First-principles data

At the PBEsol level, YSc2In3N6 in P4mm (P4mm order with 40% unlike pairs) shows an average volume per atom of 12.4 Å³/atom.
According to SevenNet-l3i5 (machine-learned potential), Hf5Nb3C8 in P4mm has an isotropic shear modulus μ (Hill approximation) of 169.1 GPa, a VRH-averaged elastic modulus E of 416.8 GPa and an E − E(P4/mmm order, 17% unlike pairs) of -7.570 meV atom⁻¹.
In the lab, unstrained BN (F-43m) shows a volume of 5.91 Å³/atom (diffraction). At the PET-OMAD-S (machine-learned potential) level, wurtzite boron nitride (-3% (10-10) biaxial strain) shows an average volume per atom of 5.6 Å³/atom.
According to PET-OMat-S (machine-learned potential), GeHf5N8 in R-3m has a lowest zone-center optical phonon frequency (negative if imaginary) of 49.94 cm-1.
According to PBE, HfTiO4 in Pmn21 (at 6 GPa) has a maximum distance from Ti to its first-shell neighbors of 2.012 angstrom and a volumetric change of -2.678 %.
At the PBE+D3 level, Al2TeSe in R3m shows an orientationally averaged effective hole mass (harmonic average) of 0.382 m_0.
According to PBE, SnMo2CGe2 in P3m1 has a formation energy per atom of 0.52 eV/atom.
According to LDA, Ni4Hg3Si3 in Pm has a formation energy per atom of -0.18 eV/atom.
According to PET-OMAD-S (machine-learned potential), BaYCu2O5 in P4/mmm (-0.75% (001) biaxial strain) has a total energy per atom referenced to zero strain of 1.447 meV atom⁻¹ and a direction-averaged in-plane stress σ_ip (positive for tension) of -2.581 GPa.
Experimentally, FeS (P4/nmm) has a volume of 17.03 Å³/atom (298 K, diffraction). According to LDA, tetragonal iron monosulfide has an average volume per atom of 15.2 Å³/atom.
Measurements on SiO2 (P6422) find a volume of 13.23 Å³/atom (diffraction). At the Vashishta (force field) level, silicon(IV) oxide (SiO2) in P6_422 shows an average volume per atom of 13.3 Å³/atom.
According to PBE, In3Cu5O4 in C2 (+2.25% (100) biaxial strain) has a maximum distance from Cu to its first-shell neighbors of 1.863 angstrom and a lattice strain perpendicular to the (100) planes of -3.081 %.